Volume: calculated and measured

C10H2N4O8Pb3 (C2/c)
- calculated, r2SCAN+rVV10: 12.89 Å³/atom
- expt.: 13.23 Å³/atom (273 K, diffraction)

Rb2CuVS4 (Fddd)
- calculated, DFT-LDA: 24.04 Å³/atom
- calculated, hybrid DFT (HSE06): 27.56 Å³/atom
- calculated, BEEF-vdW: 28.52 Å³/atom
- calculated, PBE0: 27.51 Å³/atom
- calculated, r2SCAN+D3: 25.86 Å³/atom
- calculated, DFT (PBE): 27.97 Å³/atom
- calculated, vdW-DF3-opt2: 25.65 Å³/atom
- calculated, revTPSS: 27.17 Å³/atom
- expt.: 26.55 Å³/atom (293 K, diffraction)

(C4H6O2N2)(C2H2O4)·2H2O (P-1)
- calculated, r2SCAN+D3(BJ): 8.643 Å³/atom
- calculated, HSE06+D3: 8.772 Å³/atom
- calculated, r2SCAN+rVV10: 8.52 Å³/atom
- calculated, PET-OMat-S+D3(BJ) (machine-learned potential): 8.771 Å³/atom
- calculated, rVV10: 8.796 Å³/atom
- calculated, r2SCAN+D3(BJ)-ATM: 8.718 Å³/atom
- expt.: 8.99 Å³/atom (120 K, diffraction)

Sr6Fe(CN2)2N3 (P21212)
- calculated, DFT (r2SCAN): 17.56 Å³/atom
- expt.: 17.62 Å³/atom (295 K, diffraction)

cubic BaSnO3
- calculated, HSEsol: 13.66 Å³/atom
- calculated, DFT (PBEsol): 14.04 Å³/atom
- calculated, PBE0: 13.99 Å³/atom
- calculated, hybrid DFT (HSE06): 14 Å³/atom
- calculated, DFT (PBE): 14.63 Å³/atom
- calculated, DFT (r2SCAN): 14.1 Å³/atom
- calculated, DFT-LDA: 13.68 Å³/atom
- calculated, SevenNet-0 (machine-learned potential): 14.69 Å³/atom
- expt.: 13.87 Å³/atom (diffraction)

Y2WO6 (P212121)
- calculated, DFT (r2SCAN): 12.97 Å³/atom
- expt.: 13.01 Å³/atom (diffraction)

C4H5CoN9 (P21/c)
- calculated, r2SCAN+rVV10: 10.27 Å³/atom
- expt.: 10.83 Å³/atom (293 K, diffraction)

C6H12O2 (P-1)
- calculated, r2SCAN+D3(BJ): 8.204 Å³/atom
- calculated, r2SCAN+D3(BJ)-ATM: 8.314 Å³/atom
- calculated, PET-OMAD-S+D3(BJ) (machine-learned potential): 8.127 Å³/atom
- calculated, HSE06+D3(BJ): 8.641 Å³/atom
- calculated, rVV10: 8.161 Å³/atom
- calculated, r2SCAN+rVV10: 8.12 Å³/atom
- calculated, HSE06+D3: 8.391 Å³/atom
- expt.: 8.85 Å³/atom (150 K, diffraction)

YBi2O4Cl (P4/mmm)
- calculated, DFT (PBEsol): 16.32 Å³/atom
- calculated, DFT-LDA: 15.78 Å³/atom
- calculated, PET-OMat-S+D3(BJ) (machine-learned potential): 16.57 Å³/atom
- calculated, DFT (PBE): 17.23 Å³/atom
- calculated, HSE06+D3: 15.92 Å³/atom
- calculated, DFT (r2SCAN): 16.73 Å³/atom
- calculated, hybrid DFT (HSE06): 16.68 Å³/atom
- calculated, MACE-MPA-0 (machine-learned potential): 17.36 Å³/atom
- expt.: 16.46 Å³/atom (diffraction)

C4H16B5NO11 (P1)
- calculated, r2SCAN+rVV10: 9.04 Å³/atom
- calculated, SevenNet-0+D3(BJ) (machine-learned potential): 9.285 Å³/atom
- calculated, HSE06+D3: 9.17 Å³/atom
- expt.: 9.50 Å³/atom (120 K, diffraction)

C2H5N5 (P31)
- calculated, r2SCAN+rVV10: 8.46 Å³/atom
- expt.: 8.86 Å³/atom (294 K, diffraction)

Na3Co(NO2)6 (R-3)
- calculated, r2SCAN+U: 11.78 Å³/atom
- expt.: 11.70 Å³/atom (10 K, diffraction)
- expt.: 11.89 Å³/atom (293 K, diffraction)

KZnB3O6 (P-1)
- calculated, DFT (r2SCAN): 12.28 Å³/atom
- expt.: 12.24 Å³/atom (93 K, diffraction)

C4H3BrN2 (P21/c)
- calculated, rVV10: 12.08 Å³/atom
- calculated, HSE06+D3(BJ): 12.35 Å³/atom
- calculated, PET-OMat-S+D3(BJ) (machine-learned potential): 12.32 Å³/atom
- calculated, r2SCAN+rVV10: 11.92 Å³/atom
- calculated, r2SCAN+D3(BJ): 12.13 Å³/atom
- calculated, PET-MAD-S 1.6+D3(BJ) (machine-learned potential): 12.09 Å³/atom
- calculated, r2SCAN+D4: 12.29 Å³/atom
- expt.: 12.61 Å³/atom (193 K, diffraction)

C7H15ClN2O4 (P1)
- calculated, rVV10: 8.258 Å³/atom
- calculated, r2SCAN+rVV10: 8.11 Å³/atom
- expt.: 8.63 Å³/atom (293 K, diffraction)

Ba2CoMoO6 (Fm-3m)
- calculated, LAK: 13.52 Å³/atom
- calculated, DFT (PBEsol): 12.79 Å³/atom
- calculated, PET-OMat-S (machine-learned potential): 13.7 Å³/atom
- calculated, SevenNet-0 (machine-learned potential): 13.85 Å³/atom
- calculated, RPBE: 13.8 Å³/atom
- calculated, DFT (r2SCAN): 13.08 Å³/atom
- calculated, DFT (PBE): 13.35 Å³/atom
- calculated, DFT-LDA: 12.47 Å³/atom
- expt.: 13.22 Å³/atom (diffraction)